Calculated properties

- TiW2 [I4/mmm]: r2SCAN shear modulus 63 GPa, Young's modulus 173 GPa
- KIr4O8 [F-43m]: PBEsol formation energy -0.71 eV/atom
- Cs2ZnCoO4 [Cmc21]: r2SCAN calculated band gap 1.17 eV
- Nb3CN2 [P-3m1]: PBE shear modulus 148 GPa, Young's modulus 380 GPa
- VWN2 [P63/mmc], spin polarisation off: r2SCAN shear modulus 169 GPa, Young's modulus 436 GPa
- LiPO2F2 (lithium difluorophosphate) [Cc]: PBE0 magnetic moment 0.00 μB/atom
- GdYH3 [Fd-3m]: r2SCAN (remark: the magnetic order is undecided) magnetic moment 0.00 μB/atom
- HfFe6Ge6 [P6/mmm]: PBE formation energy -0.24 eV/atom
- Rb2Pd3S4 [Fmmm], element: Rb: r²SCAN, harmonic lowest optical phonon at Γ (negative if imaginary) by r2SCAN 54 cm⁻¹, highest phonon at Γ without the LO shift by r2SCAN 356 cm⁻¹, lowest phonon among the waves that double the cell (negative if imaginary) by r2SCAN 21 cm⁻¹, most imaginary phonon (negative, or 0 if there is none) by r2SCAN 0 cm⁻¹, top of the phonon spectrum by r2SCAN 356 cm⁻¹, mean phonon frequency by r2SCAN 174 cm⁻¹
- NbCuSi2 [P4/nmm]: r2SCAN volume 14.0 Å³/atom
- alpha-germanium selenide: HSE06 with spin-orbit coupling excess of the least direct gap over the band gap with spin-orbit coupling in HSE06 0.00 eV
- Ruddlesden–Popper Sr3Ti2O7 [I4/mmm]: r2SCAN volume 12.9 Å³/atom [measured: volume 12.92 Å³/atom (diffraction)]
- Nd4Cu3ReO12 [Pmmn]: r2SCAN formation energy -2.42 eV/atom
- Be3Al4O9 [Cm]: r2SCAN bulk modulus 203 GPa
- RbGeH3 (germylrubidium) [R3m]: r²SCAN+rVV10 formation energy -0.17 eV/atom
- Y3Pt4Ge4 [Immm]: r2SCAN volume 18.6 Å³/atom
- Mg2GeSiO6 [R3]: r2SCAN calculated band gap 5.64 eV
- La2NH3 [P-3m1]: r²SCANh calculated band gap 1.42 eV
- KCuCo2Se3 [Fmmm]: r2SCAN magnetic moment 0.00 μB/atom
- KCo2ScSe4 [P-3m1]: r²SCAN+rVV10 density 4.58 g/cm³, energy above competing phases 66 meV/atom, cohesive energy 4.27 eV/atom
- GdCoZnGa3 [Cmcm]: r²SCAN+rVV10 formation energy -0.44 eV/atom
- full-Heusler Fe2NbGa [Fm-3m], no spin: r2SCAN formation energy -0.10 eV/atom
- Na2NiAlO4 [C2/m]: r²SCAN+U calculated band gap 0.68 eV
- TaNbC2 [I41/amd]: r2SCAN magnetic moment 0.00 μB/atom
- K2V3O8 [P4bm]: r²SCAN+U shear modulus 19 GPa, Young's modulus 50 GPa
- TiMoC2 [I41/amd]: r2SCAN shear modulus 206 GPa, Young's modulus 507 GPa
- HfZrCl8 [P2]: r²SCAN+rVV10 density 3.40 g/cm³, energy above competing phases 0 meV/atom, cohesive energy 4.48 eV/atom
- ZnAl2S4 [I-4]: r²SCANh formation energy -1.24 eV/atom
- CsHgOBr [Pnma]: HSE06 calculated least direct gap 3.89 eV
- W4Si8N16Se3 [Pc]: HSE06 calculated band gap 1.88 eV
- HgAl2S4 [I-4]: r2SCAN calculated band gap 2.49 eV
- Heusler LiAg2Sn [Fm-3m]: r2SCAN volume 18.1 Å³/atom [measured: volume 17.90 Å³/atom (293 K, diffraction)]